Simulation summary

[r2SCAN] Pd2Si (dipalladium silicide) (#225): lattice constant a = 5.685 Å
[r2SCAN] wurtz-stannite Li2CdGeO4: lattice constant a = 6.675 Å, lattice constant b = 5.435 Å, lattice constant c = 5.132 Å; vs experimental value: a = 6.64, b = 5.47, c = 5.13 Å (diffraction, on the paper's own axes)